Task: estimate the MACE-MPA-0 (machine-learned potential) result for RuNi3Si4 (space group Pm, monoclinic) (remark: without LO-TO splitting).
Answer: highest-frequency Γ mode without LO–TO splitting 384 cm-1

Q: What does PBEsol give for Y2LuScO6 (space group P-6m2, hexagonal) (remark: without LO-TO splitting)?
A: The highest-frequency Γ mode without LO–TO splitting is 648 cm-1.

Q: What does MACE-MPA-0 (machine-learned potential) give for Y2ScAlO6 (space group P-6m2, hexagonal) ((0001) in-plane biaxial strain of +1%) (remark: without LO-TO splitting)?
A: The highest-frequency Γ mode without LO–TO splitting is 827 cm-1.

Q: What does LDA give for Ta2Si (space group I4/mcm, tetragonal) ((100) in-plane biaxial strain of +1%) (remark: without LO-TO splitting)?
A: The highest-frequency Γ mode without LO–TO splitting is 426 cm-1.

Q: What does PBEsol give for InN ((10-10) in-plane biaxial strain of +1.5%) (remark: without LO-TO splitting)?
A: The highest-frequency Γ mode without LO–TO splitting is 547 cm-1.
Experimentally, InN (F-43m) has a highest zone-centre phonon of 457 cm⁻¹ (film, Raman scattering).

Q: What does PBEsol give for Hf3WO8 (space group C222, orthorhombic) (remark: without LO-TO splitting)?
A: The highest-frequency Γ mode without LO–TO splitting is 767 cm-1.

Task: estimate the PBEsol result for ZrTiO4 (space group Cmmm) (+4.5% shear strain between [100] and [010]) (remark: without LO-TO splitting).
Answer: highest-frequency Γ mode without LO–TO splitting 782 cm-1
Experiment gives unstrained ZrTiO4 (zirconium titanate, Zr/Ti disordered, Pbcn) a highest zone-centre phonon of 790 cm⁻¹ (powder, Raman spectroscopy).

Task: estimate the SevenNet-0 (machine-learned potential) result for Ir2Co3Ni (space group C2/m, monoclinic) (remark: without LO-TO splitting).
Answer: highest-frequency Γ mode without LO–TO splitting 269 cm-1